First-principles data

- ordered Cd<sub>0.8</sub>Hg<sub>0.2</sub>Te (space group Imm2): DFT (PBEsol) (remark: without LO-TO splitting) top optical phonon 154 cm-1
- YSi<sub>2</sub> (space group P6/mmm), uniaxially strained by +3.6% along [1-100]: SCAN+rVV10 density of states within about 0.2 eV of the Fermi level 0.459 states/eV per atom, mean Fermi velocity 7.629 10⁵ m/s, uniaxial stress, positive in tension -2.031 GPa
- Pt<sub>2</sub>Nb<sub>3</sub>Ti<sub>3</sub> (space group Pmm2): DFT (PBEsol) energy of formation -0.6 eV/atom
- FeSi (space group P6/mmm), on the lattice of FeGe: HSE06 hybrid DFT lowest optical phonon at the zone centre (negative if imaginary) 159.8 cm⁻¹
- gamma-CuTi (space group P4/nmm): DFT-LDA volume 13 Å³/atom; vs experiment: volume 14.22 Å³/atom (diffraction)
- Al<sub>2</sub>NiPtTi<sub>2</sub> (space group P-6m2): HSE03 density of states within about 0.2 eV of the Fermi level 0.594 states/eV per atom
- GaYF<sub>6</sub> (space group Fm-3m): DFT (PBEsol) (remark: without LO-TO splitting) top optical phonon 638 cm-1
- GeSiC (space group Imm2): r2SCAN meta-GGA (remark: without LO-TO splitting) top optical phonon 688 cm-1
- ordered CaOBr<sub>0.5</sub>Cl<sub>0.5</sub> (space group C2/m): r²SCAN+D4 (remark: doubtful: it includes the strain energy of another functional's geometry) energy of formation -2.4 eV/atom
- Hg5S2Te3 (space group R3m): r²SCAN+D3(BJ) energy of formation -0.2 eV/atom
- HgCd<sub>2</sub>SSe<sub>2</sub> (space group P1): r2SCAN meta-GGA mean electron mass 0.06 m_e
- Mo6GeSi2 (space group P-62m): TM energy of formation -0.3 eV/atom
- Pd<sub>2</sub>Nb<sub>3</sub> (space group I4/mmm), +3% (001) biaxial strain, out-of-plane dimension fixed: DFT (PBEsol) lowest optical phonon at the zone centre (negative if imaginary) 71.88 cm⁻¹
- Ga<sub>2</sub>SrGe<sub>2</sub>O<sub>8</sub> (space group P-3): r2SCAN meta-GGA energy of formation -2.2 eV/atom
- Ga<sub>2</sub>MnBaGe (space group P4/mmm), ε<sub>biax</sub> = +2.4% in the (100) plane: AM05 volume 21 Å³/atom
- AlB2-type NbB<sub>2</sub>, +2.4% [11-20]/[0001] shear strain: r2SCAN meta-GGA mean distance to the nearest neighbour 2.000 Å, shortest distance from Nb to its first shell of neighbours 2.418 Å, longest distance from Nb to its first shell of neighbours 2.468 Å
- BaMg6Al2 (space group P4/mmm): AM05 energy of formation -0.1 eV/atom
- chalcopyrite AlCuSe<sub>2</sub> (space group I-42d), uniaxially strained by +2.25% along [110]: HSE06 hybrid DFT (remark: without LO-TO splitting) top optical phonon 365 cm-1
- MoTa<sub>5</sub> (space group P-3m1): HSE06 hybrid DFT elastic constant C33 300.2 GPa, elastic constant C44 82.82 GPa, Poisson's ratio (Hill average) 0.350, longitudinal speed of sound in a polycrystal 4.431 km/s, transverse speed of sound in a polycrystal 2.131 km/s, elastic Debye temperature 274.2 K
- Zn<sub>3</sub>Pd<sub>2</sub>Sc (space group P6/mmm): HSEsol density of states within about 0.2 eV of the Fermi level 0.483 states/eV per atom
- ZnBeSi<sub>2</sub>SbP<sub>3</sub> (space group P1): DFT (PBEsol) hole mass (harmonic mean over directions) 0.250 m_e, shear modulus (Hill average) 53.70 GPa, Young's modulus (Hill average) 132.7 GPa, highest zone-centre vibration of the computed cell 559.5 cm⁻¹, energy of mixing from BeZnSi2P4 and BeZnSi2Sb4 in the I-4 structure 42.36 meV/atom, Poisson's ratio (Hill average) 0.235
- MgB<sub>2</sub>C<sub>2</sub> (space group Pnnm), at 10 gigapascals: DSH calculated band gap 2.0 eV
- Bi<sub>2</sub>In<sub>3</sub>Y<sub>3</sub>O<sub>14</sub> (space group C2): DFT (PBEsol) (remark: doubtful) hole mass (harmonic mean over directions) 1.913 m_e
- Ta<sub>3</sub>Te (space group Pm-3n): DFT-LDA volume 18 Å³/atom